Simulation summary

* Ga₂Pt₅Pd [I4/mmm, #139]: WC (remark: doubtful: it includes the strain energy of another functional's geometry) alloy formation enthalpy from the Pm3̄m parent compounds Pt₃Ga and Pd₃Ga -3.362 meV/atom
* ordered Sn₀.₁₂₅Si₀.₈₇₅C [Cm, #8], neutral carbon vacancy defect (VC) (site 5 of 8), 32-atom simulation cell: GFN1-xTB (tight binding) computed energy gap between occupied and unoccupied states 0.316 eV
* Si3C [P3m1], (11-20) surface, 3.4 Å film: r2SCAN+D4 (remark: doubtful: it includes the strain energy of another functional's geometry) γ_surf 0.73 J m-2
* ordered Al₀.₂₅In₀.₇₅Sb [P4̄3m, #215]: PBE alloy formation enthalpy from the F4̄3m parent compounds AlSb and InSb 7.864 meV/atom
* NbTa₂N₃ [P3, #143], lead replacing niobium (PbNb) (3-fold site), 1 of 6 replaced: r2SCAN density of electronic states g(E) within roughly 0.4 eV on either side of the Fermi level 0.141 states/eV per atom
* CsI3 [Pnma], (001) surface, 5.2 Å film: PBE electron affinity χ 4.04 eV
* Na₂KAsO₄ [I4̄2m, #121], (100) surface plane, slab thickness = 5.7 Å: r2SCAN+D3(BJ)-ATM (remark: doubtful: it includes the strain energy of another functional's geometry) γ_surf 0.64 J m-2
* SnTiS₂TeSe, nanosheet: PW91 (remark: doubtful) E_vac − EF 5.68 eV
* BaTiO3 [Pm], neutral O vacancy (next to 1 Ti), 30-atom cell: PBEsol (remark: doubtful: the moment doesn't fit the electron count, so bands are partly filled on this k-mesh) net magnetic moment of the simulation cell (spin only) 1.152 Bohr magnetons, largest local magnetic moment (spin contribution) 0.090 Bohr magnetons
* TaNbC2 [P-6m2], (11-20) surface, 5.5 Å film: PBEsol+SOC E_vac − EF 4.11 eV
* ZnCdSeTe [P3m1, #156], (112̄0) surface plane, slab thickness = 6.5 Å: PBE+D3(BJ) electron affinity χ 3.82 eV
* Hf₂GeSiO₈ [I4̄, #82], indium replacing hafnium (InHf) (site 1 of 2), 1 of 4 replaced: PBE net magnetic moment of the simulation cell (spin only) 1 Bohr magnetons, largest local magnetic moment (spin contribution) 0.060 Bohr magnetons
* SnGeSSe [Pmc2₁, #26], nanosheet, 2-layer: LDA hole effective mass (harmonic mean over directions) 0.498 m0
* La₂SSe₂ [P6̄m2, #187], (112̄0) surface plane, slab thickness = 7.0 Å: PBE mean nearest-neighbour distance 2.805 Å, vertical distance between the film's topmost and bottommost nuclei 4.759 Å, minimum nearest-neighbour distance 2.614 Å
* Nb₂LiNaO₆ [R3, #146], titanium replacing niobium (TiNb) (site 2 of 2), 1 of 8 replaced: PBE ΔE_sub 1.77 eV
* Sn₂GeSiO₈ [C2, #5]: PBEsol mean atomic volume 16.1 Å³ per atom
* GaIn₃Se₃S [P3m1, #156]: HSE06 computed widest gap in the density of states around EF 1.145 eV, computed energy gap between occupied and unoccupied states 1.145 eV
* GaIn₂AlO₆ [R3, #146]: PBEsol elastic stiffness constant C44 77.07 GPa, maximum zone-centre phonon frequency ω_max of the modelled cell 652.4 1/cm, alloy formation enthalpy from the R3 parent compounds In₃GaO₆ and Al₃GaO₆ 21.57 meV/atom, Hill-averaged Poisson ratio 0.291, longitudinal sound speed in the polycrystalline material 6.682 km s⁻¹, aggregate shear-wave velocity VS 3.627 km s⁻¹
* Sr₃BaLi₂Na₂H₁₂ [P4̄m2, #115]: SevenNet-l3i5 (machine-learned potential) mean atomic volume 12.8 Å³ per atom
* rutile-type silicon(IV) oxide, (001) surface plane, slab thickness = 8.0 Å: r2SCAN γ_surf 2.81 J m-2; vs measured: SiO2 (amorphous): mean surface energy = 0.259 J/m² (296 K, heat of solution)
* ordered Si₀.₅Ge₀.₅ [Iba2, #45], aluminum replacing germanium (AlGe), 1 of 16 replaced: r2SCAN (remark: doubtful: it includes the strain energy of another functional's geometry) ΔE_sub 0.19 eV
* manganous sulfide (MnS) [R3̄m, #166]: r2SCAN largest local magnetic moment (spin contribution) 4.326 Bohr magnetons; vs measured: MnS (α, Fm-3m): ordered moment = 5 μB (for Mn, 4.2 K)
* In₄TeSe₂S [Pm, #6], nanosheet, 2-layer: PBE0@PBE computed smallest valence-to-conduction band gap at the same k-point 2.295 eV
* gallium monophosphide (GaP): GFN1-xTB (tight binding) mean atomic volume 22.5 Å³ per atom; vs measured: volume = 20.24 Å³/atom (diffraction)
* TiZr₄CN₄ [Immm, #71], oxygen replacing nitrogen (ON) (next to 2 Ti and 4 Zr), with 25% oxygen: PBEsol density of electronic states g(E) within roughly 0.4 eV on either side of the Fermi level 0.395 states/eV per atom
* LiCsS [P6₃/mmc, #194]: PBEsol ΔEf -1.16 eV/atom
* GeSiN₂O [P2₁, #4], (001) surface plane, slab thickness = 14.4 Å: HSE06 electron affinity χ 3.17 eV
* InAl2GaO6 [R3]: SCAN (remark: doubtful: it includes the strain energy of another functional's geometry) alloy formation enthalpy from the R3 parent compounds InAl₃O₆ and InGa₃O₆ 12.71 meV/atom
* Ga₅InN₆ [P3m1, #156]: LDA computed widest gap in the density of states around EF 0.853 eV, computed energy gap between occupied and unoccupied states 0.853 eV
* Ga4AlAs5 [Cm], (010) surface, 6.0 Å film: LDA mean nearest-neighbour distance 2.430 Å, vertical distance between the film's topmost and bottommost nuclei 4.466 Å, minimum nearest-neighbour distance 2.415 Å
* Sn₃Pt₃PdTi₄Si [R3m, #160]: r2SCAN ΔEf -0.88 eV/atom
* BiSbIBr5, sheet: HSE06 (remark: doubtful) electron affinity χ 4.22 eV